{"compound": "rutile-type O2Si", "method": "HSE06", "computed bandgap [eV]": 7.62, "expt.": "optical gap 8.75 eV (single crystal, 290 K, optical absorption threshold)"}
{"compound": "Hf2Zr2N3", "space_group": "R3m", "method": "r2SCAN", "remark": "doubtful: the average over energy may be far from the value at the Fermi level itself, and can even change the other way", "electronic DOS in a window of about ±0.4 eV centered on the Fermi energy [states/eV per atom]": 0.428}
{"compound": "Sc3Ru2Ir intermetallic", "system": "(10-10)-cut slab, parent-cubic {211} orientation, with a thickness of about 8 Å", "method": "PBEsol", "vacuum work function [eV]": 3.80}
{"compound": "BaLaCuS3 (barium lanthanum copper sulfide)", "space_group": "P21/m, no. 11", "system": "(010) surface plane, 8.1 Å thin film", "method": "r2SCAN", "mean nearest-neighbour distance [Å]": 2.555, "film thickness (nucleus to nucleus) [Å]": 6.746, "shortest interatomic distance d_min [Å]": 2.201}
{"compound": "Rh2In2Sn intermetallic", "space_group": "P4/mbm, no. 127", "method": "HISS+SOC", "electronic DOS in a window of about ±0.2 eV centered on the Fermi energy [states/eV per atom]": 0.331}
{"compound": "CoPt3 intermetallic", "space_group": "R-3m, no. 166", "system": "(11-20) surface plane, 8.2 Å thin film", "method": "PBEsol", "surface formation energy [J m⁻²]": 2.43}
{"compound": "D03 Fe3Ge", "system": "iron-site antimony (next to 8 Fe), 1 of 24 replaced", "method": "PET-OMat-S (machine-learned potential)", "energy of substitution [eV]": 1.86}
{"compound": "RhPt2CuAl8 intermetallic", "space_group": "P422, no. 89", "system": "platinum-site silver (next to 8 Al and 2 Cu), 1 of 4 replaced", "method": "vdW-DF-cx", "electronic DOS in a window of about ±0.4 eV centered on the Fermi energy [states/eV per atom]": 0.418}